Calculated properties

Formula	Symmetry	Case	Theory	Volume [Å^3/atom]	measured
Fe2Mo3B	P4132	-	DFT-PBE	13.0	-
Gd2O2Se	P-3m1	+1.5% uniaxial strain along [0001]	DFT-PBEsol	17.6	unstrained Gd2O2Se (P-3m1): volume = 17.81 Å³/atom (diffraction)
WReS2Se2	P3m1	-	PBE+D3(BJ)	18.3	-
Si2CGe	Cm	-2.4% biaxial strain in the (010) plane	GFN1-xTB (tight binding)	15.7	-
SnPbSTe	Pmm2	+1% biaxial strain in the (001) plane	SevenNet-l3i5 (machine-learned potential)	32.1	-
Fe3Rb4O6	C2/m	-	PBE+U	20.4	-
CdLi2SiS4	I-4	-	PBEsol+D3(BJ)	19.8	-
Ag3Li3PAs	P3m1	at 20 GPa	MACE-MPA-0 (machine-learned potential)	13.5	-
B2 CoFe	Pm-3m	-	PET-OMat-S (machine-learned potential)	11.5	volume = 11.66 Å³/atom (diffraction)
ordered Sn0.25Ge0.5Si0.25O2	Imm2	-	DFT-PBEsol	9.7	-
matlockite-type SrFCl	P4/nmm	-	PET-MAD-S 1.6 (machine-learned potential)	19.9	volume = 19.74 Å³/atom (diffraction)
ordered CsCd0.5Hg0.5Cl3	Fm-3m	-	WC	28.9	-